Computed values

Crystal  Space group  Case  measured  Functional  Remark  Result
K2TeOF4  Cmcm  at 3 GPa  K2TeOF4 (Cmcm): a = 6.3, b = 13.989, c = 6.517 Å (diffraction, on the paper's own axes)  r²SCAN  -  length of lattice vector a 6.122 Å; lattice constant b 12.71 Å; lattice constant c 6.484 Å; theoretical density 3.919 g/cm^3; mean nearest-neighbour (NN) spacing 2.148 Å; shortest Te nearest-neighbour distance 1.789 Å
Fe2Ti2Ba2As4O  I4/mmm, No. 139  (001) in-plane biaxial strain of +1.2%  unstrained Fe2Ti2Ba2As4O (I4/mmm): a = 4.028, c = 27.344 Å (298 K, diffraction)  PBE  doubtful  length of lattice vector a 4.083 Å; lattice constant c 26.65 Å; theoretical density 5.965 g/cm^3; mean nearest-neighbour (NN) spacing 2.519 Å; shortest O nearest-neighbour distance 2.041 Å; longest center-to-vertex distance in the O coordination polyhedron 2.041 Å
TaN  P-62m  -  a = 5.191, c = 2.906 Å (ε, hexagonal), density 14.1 g/cm³ (hexagonal, directly measured, not X-ray density)  PBEsol  -  length of lattice vector a 5.185 Å; lattice constant c 2.897 Å; theoretical density 14.40 g/cm^3; mean nearest-neighbour (NN) spacing 2.078 Å; shortest N nearest-neighbour distance 2.039 Å; longest center-to-vertex distance in the N coordination polyhedron 2.155 Å
Al2InSc3N6  Cm, No. 8  (001) in-plane biaxial strain of +0.75%  -  PBEsol  -  length of lattice vector a 16.07 Å; lattice constant b 3.124 Å; lattice constant c 5.378 Å; theoretical density 5.068 g/cm^3; mean nearest-neighbour (NN) spacing 2.147 Å; shortest In nearest-neighbour distance 2.219 Å
Ti2SrBaO6  Cm, No. 8  (001) in-plane biaxial strain of +4.5%  -  PBEsol  -  length of lattice vector a 5.832 Å; lattice constant b 5.824 Å; lattice constant c 7.632 Å; theoretical density 5.338 g/cm^3; mean nearest-neighbour (NN) spacing 2.025 Å; shortest O nearest-neighbour distance 1.844 Å
WTaSe4  -  2D form, uniaxial ΔL/L0 = +0.5% along the in-plane direction orthogonal to a shortest lattice vector  -  PBE  -  length of lattice vector a 3.402 Å; lattice constant b 5.932 Å; mean nearest-neighbour (NN) spacing 2.570 Å; geometric thickness (center to center of the outermost atoms) 3.382 Å; shortest Ta nearest-neighbour distance 2.589 Å; longest center-to-vertex distance in the Ta coordination polyhedron 2.616 Å
HfZrO4  Pmmn  -  -  PBEsol  -  length of lattice vector a 3.569 Å; lattice constant b 3.569 Å; lattice constant c 10.31 Å; theoretical density 8.440 g/cm^3; mean nearest-neighbour (NN) spacing 2.067 Å; shortest Hf nearest-neighbour distance 2.061 Å
AlGa7P3As5  Cm, No. 8  -  -  PBE  -  length of lattice vector a 26.21 Å; lattice constant b 4.001 Å; lattice constant c 6.920 Å; theoretical density 4.513 g/cm^3; mean nearest-neighbour (NN) spacing 2.423 Å; angle between the a and c axes of the conventional cell 95.00 °